First-principles data

HfIn in Pnma, (010) surface plane, 4.1 Å thick film
functional: DFT-PBE
remark: doubtful
WF: 3.98 eV

W2Mo2S7Te in Cm, V_S^0 (site 2 of 7), periodic cell with 24 atoms
functional: DFT-PBE
calculated energy separation between the highest filled and lowest empty states: 0.094 eV

Sc2GaN3 in Cmc2_1, Cd_Sc, on 1 of 12 sublattice sites
functional: r2SCAN+SOC
remark: doubtful: it includes the strain energy of another functional's geometry
substitutional energy: 6.01 eV

Mn2RuPtP2 in Pmn2_1, (100) surface plane, 3.6 Å thick film
functional: DFT-PBEsol
electronic DOS in a window of about ±0.2 eV centered on the Fermi energy: 0.738 states/eV per atom
electron spin polarization in an energy window around EF: -5.44 %
maximum atom-resolved spin moment: 3.579 μ_B

MnP-type PdSi, (001) surface plane, 9.1 Å thick film
functional: DFT-PBEsol
mean distance to the closest neighbouring atom: 2.416 Å
separation of the film's two opposite outermost atomic planes: 8.015 Å
shortest interatomic contact: 2.397 Å

ZnGa2Se4 in I-4, ε_biaxial = +3%, strain plane (001)
functional: DFT-PBE
a-axis length: 5.799 Å
cell parameter along the c axis: 10.75 Å
lab value: unstrained ZnGa2Se4 (defect chalcopyrite, I-4): a = 5.496, c = 10.99 Å (298 K, structure uncertain)

ThGe2 in I4_1/amd, (110) surface plane, 5.7 Å thick film
functional: PET-MAD-S 1.6 (machine-learned potential)
surface energy σ: 0.78 J/m^2

L10 CuNi
functional: WC
remark: doubtful
magnetization M: 0.08 μB/atom

MoFeB in P-62m
functional: DFT-PBEsol
calculated electronic band gap: 0.00 eV

Sn2KAsBr2 in #187, neutral arsenic-on-bromine antisite defect, 24-atom cell
functional: DFT-PBEsol
mean radial displacement of the defect's first coordination shell (positive outward): -0.141 Å
maximum change in position of a host atom: 0.271 Å

MoP in P6_3/mmc, C_P, with 25% carbon
functional: AM05
electronic DOS in a window of about ±0.4 eV centered on the Fermi energy: 0.422 states/eV per atom

rock-salt AgBr, Mg_Ag, on 1 of 16 sublattice sites
functional: DFT-PBEsol
substitutional energy: -1.60 eV

ZrTi3O8 in Pm, Ti_i^0, 24-site supercell, all Δμ = 0 relative to the elemental phases
functional: DFT-PBE
remark: doubtful: it includes the strain energy of another functional's geometry
formation energy E_f: 0.67 eV

Hf2Co3GeSi3 in Amm2
functional: DFT (LDA)
remark: doubtful: it includes the strain energy of another functional's geometry
formation energy from the elements: -0.53 eV per atom

zinc-blende SiGe, (110) surface plane, 15.8 Å thick hydrogen-passivated film
functional: DFT-PBE
E_surf with the bulk solid and H2 molecules as reference states: 0.230 J/m^2

Ta2O5 in Cmmm, neutral O vacancy (site 3 of 3), 28-atom cell, Ta-rich
functional: SevenNet-l3i5 (machine-learned potential)
formation energy E_f: 1.98 eV

tetragonal ZrAl3, (100) surface plane, 8.0 Å thick film
functional: PET-OMAD-S (machine-learned potential)
surface energy σ: 1.71 J/m^2

HfZrTi4N6 in C2
functional: SCAN
remark: doubtful: it includes the strain energy of another functional's geometry
formation energy from the elements: -1.94 eV per atom

AgAl in R-3m, (10-11) surface plane, 5.1 Å thick film
functional: DFT-r2SCAN
WF: 4.30 eV

Al5P3As2 in Imm2
functional: HSE06@PBE
calculated electronic band gap: 2.00 eV

4H-SiC in P63mc, N substituting for C (site 2 of 2), 1 in 16
functional: HSE03
remark: doubtful
net spin magnetisation per cell: 0.500 μ_B
maximum atom-resolved spin moment: 0.007 μ_B

Au2SO4 in Fddd, freestanding sheet, number of layers: 2
functional: PBE+D3(BJ)
cleavage energy Ecl: 0.33 J/m^2

Zr6FeTe2 in P-62m
functional: DFT-PBEsol
formation energy from the elements: -0.60 eV per atom

Sc2In in P6_3/mmc, (10-10) surface plane, 12.9 Å thick film
functional: DFT (LDA)
WF: 3.93 eV

CdZnSiO4 in I212121, neutral Zn-on-Si antisite, 28-atom cell, from the pure elements
functional: r2SCAN+rVV10
remark: doubtful: it includes the strain energy of another functional's geometry
formation energy E_f: 8.85 eV

Ti2GeSi3 in C2
functional: DFT-PBE
a-axis length: 4.872 Å
length of lattice vector b: 8.375 Å
cell parameter along the c axis: 4.957 Å
crystallographic density Dx: 4.759 g cm⁻³
mean distance to the closest neighbouring atom: 2.570 Å
interaxial angle β in the conventional cell: 119.4 °

hcp La in P63/mmc
functional: DFT-PBEsol
V/N: 34.5 Å³ per atom
lab value: La (Fm-3m): volume = 37.30 Å³/atom (diffraction)

Sn2S3Se in Cm
functional: DFT (LDA)
calculated lowest direct band-gap energy E_dir: 1.008 eV

spinel CdAl2O4, H_i^0, periodic cell with 28 atoms
functional: PBEsol+D3(BJ)
calculated widest DOS gap near the Fermi level EF: 2.352 eV
calculated energy separation between the highest filled and lowest empty states: 0.000 eV

C15 YAl2, V_Al^0, yttrium-rich, 24 atoms/cell
functional: DFT-PBE
remark: doubtful: it includes the strain energy of another functional's geometry
formation energy E_f: 1.26 eV

inverse Heusler Mn2RuSi, (110) surface plane, 4.1 Å thick film
functional: PET-OMat-S (machine-learned potential)
surface energy σ: 2.22 J/m^2

CsKF2 in P4/mmm, (110) surface plane, 8.6 Å thick film
functional: DFT-r2SCAN
ionization energy: 5.53 eV